Simulation summary

r2SCAN+U gives Ni₅O₆ (C2/m) an elastic shear modulus of 90 GPa and an elastic modulus (E) of 228 GPa.

r2SCAN+U predicts that FeNa₂KO₃ (Pnma) has an enthalpy of formation of -1.70 eV per atom.

r²SCAN gives Cu4TiTe4 (P-43m) an average volume per atom of 23.8 Å3/atom.

the study of a defect (r2SCAN, against HSE06's band edges) gives Al on Si's site in Ag2CdSiTeS3 (Cm) a defect formation energy for a midgap Fermi level, minimized over the allowed atomic chemical potentials of 0.17 eV.

HSE06 gives Ga2GeTe (I-42d) a calculated smallest direct gap of 1.03 eV and a calculated Eg (with SOC) of 0.85 eV.

r2SCAN+rVV10 predicts that Ag₂Mg₄La (P4₂/mnm) has an average volume per atom of 22.7 Å3/atom.

HSE06 predicts that SnBeAg₂S₄ (I4̄) has a calculated smallest direct gap of 2.14 eV, a theoretical density of 4.60 g cm⁻³ and an energy above the lowest-energy combination of other phases of 1 meV per atom.

r²SCAN gives Al₂Zn₂Ca (I4/mmm) a magnetization M of 0.00 μB/atom.

r2SCAN+rVV10 predicts that Mn₂NbP₁₂ (C2/c) has an enthalpy of formation of -0.41 eV per atom.

In the lab, SnTe (Fm-3m) shows a volume of 31.45 Å³/atom (diffraction). r2SCAN+rVV10 predicts that rock-salt SnTe (Fm3̄m) has an average volume per atom of 31.9 Å3/atom.

r2SCAN+rVV10 gives the (101̄1) surface plane of hexagonal Laves phase Ru₂Y a workfunction of 3.31 eV.

the study of adsorption in HSE06 (starting from r2SCAN's structures) gives the (100) surface of Ag2HgSiSe2S2 (C2) an adsorption energy E_ads of CO calculated with the HSE06 hybrid functional of -0.17 eV.

r2SCAN+rVV10, against HSE06's band edges gives the point defect Hᵢ in InZnAgSe₃ (Cm) a formation energy of H_i⁺ at the VBM of 0.82 eV.

r²SCAN gives a neutral N vacancy in MgTa2N4 (Cmcm) (N-rich) a formation energy of 1.67 eV.

r²SCAN predicts that Ta₄HfBa₃O₁₅ (Pc) has a compression modulus of 163 GPa.

r2SCAN+rVV10 predicts that Ba2Mg2P3 (C2/m) has an average volume per atom of 26.4 Å3/atom.

r²SCAN predicts that the (111) surface plane of CsCl-type AuY has a workfunction of 3.02 eV.

r²SCAN gives V₂PdO₆ (P1̄) an enthalpy of formation of -2.04 eV per atom.

r2SCAN+rVV10 predicts that Zr₃AlN₂ (P6₃/mmc) has a magnetization M of 0.00 μB/atom.

r²SCAN predicts that the (101) surface plane of BiZnBaAs (I4/mmm) has an E_surf of 0.47 J/m2.

r2SCAN, against HSE06's band edges gives the point defect Ge_P in Ca₃Si₂P₄ (P2₁/c) an acceptor charge transition level referenced to the VBM of 0.61 eV and an energy separation between the deepest defect level and the nearest band edge of 0.61 eV.

r²SCAN gives CuGa₈B₇F₃₂ (P1) (remark: the magnetic order is undecided) a maximum local magnetic moment of 0.61 μ_B, a μ0M of 0.03 T and an energy of the lowest non-ferromagnetic order relative to the ferromagnetic state of -1 meV per magnetic atom.

r2SCAN+rVV10 gives BiInSr (Pnma) a magnetization M of 0.00 μB/atom.

r2SCAN+rVV10 predicts that the (101̄2) surface plane of NiAs-type VP has a workfunction of 4.49 eV.

r²SCAN gives the (331) surface plane of Mn₃Ta (Fm3̄m) a workfunction of 4.04 eV.

r²SCAN gives CdAg₂GeS₄ (Pna2₁) an elastic shear modulus of 16 GPa and an elastic modulus (E) of 43 GPa.

DD-r2SCANH with spin-orbit coupling predicts that ZnBeSi₂As₄ (I4̄) has an offset of the lowest direct gap above the band gap computed with DD-r²SCANH of 0.02 eV.

r2SCAN+rVV10 predicts that Pd₅Mg₄Sb₄ (P4̄3m) has an enthalpy of formation of -0.63 eV per atom.

r²SCAN gives Zr₅MnBa₂₄O₃₆ (P3̄) (remark: the magnetic order is undecided) a maximum local magnetic moment of 2.59 μ_B, a μ0M of 0.03 T and an energy of the lowest non-ferromagnetic order relative to the ferromagnetic state of 0.0 meV per magnetic atom.

HSEsol gives In15AlTe8Se16 (Cm) an average volume per atom of 33.7 Å3/atom.

r²SCAN gives TmBi (Fm-3m) an elastic shear modulus of 39 GPa and an elastic modulus (E) of 97 GPa.

r²SCAN gives Cu₂SiSe₃ (Cc) a minimum site-exchange energy of two unlike atoms of 1.73 eV.